DFT results

Formula & Space group & Method & Formation energy [eV per atom] & lab value \\
\hline
Bi2ZnHf2 & #71 & PBE & -0.05 & - \\
TiYSeS & #186 & PBE & -1.53 & - \\
NaTaO3 & Im-3 & r2SCAN & -2.90 & NaTaO3 (orthorhombic perovskite, Pnma): formation enthalpy = -1378 kJ/mol (powder, 298 K, oxide melt solution calorimetry with thermochemical cycle) \\
Ga2ZnNb & #119 & r2SCAN & -0.27 & - \\
ZnRb2I4 & #11 & HSEsol & -1.27 & - \\
RbK4Cl5 & C2/m & r2SCAN+rVV10 & -2.28 & - \\
CrPt2NaO6 & #193 & r2SCAN+U & -1.32 & - \\
AgYSe2 & #19 & r2SCAN & -1.43 & - \\
SnIr2 & #62 & PBE & 0.06 & - \\
Li2O2 & #189 & r2SCAN & -1.51 & Li2O2 (P63/mmc): formation enthalpy = -633 kJ/mol (298 K) \\
PdGd2Se4 & #122 & r2SCAN & -1.47 & - \\
IrVF6 & R-3 & r2SCAN+U & -2.37 & - \\
NbAgSe2 & #187 & r2SCAN+rVV10 & -0.69 & - \\
Fe5B2 & #65 & r2SCAN & -0.19 & - \\
RuAlBa2O6 & #164 & r2SCAN & -2.56 & - \\
Zr3O & #162 & r2SCAN & -1.47 & - \\
Zn3GdP3 & #194 & r2SCAN & -0.74 & - \\
BiGa3S6 & R3 & r2SCAN & -0.63 & - \\
HfIBr2 & #12 & HSEsol & -1.31 & - \\
Ni3Ba2O8 & #166 & r2SCAN+U & -1.37 & - \\
V10K5O4F17 & #35 & r2SCAN+U & -2.82 & - \\
SrBaPI & #160 & r2SCAN & -1.69 & - \\
V2O3F & #74 & r2SCAN+U & -2.67 & - \\
NaHF2 & #166 & r2SCAN+rVV10 & -2.41 & formation enthalpy = -906 kJ/mol (298 K) \\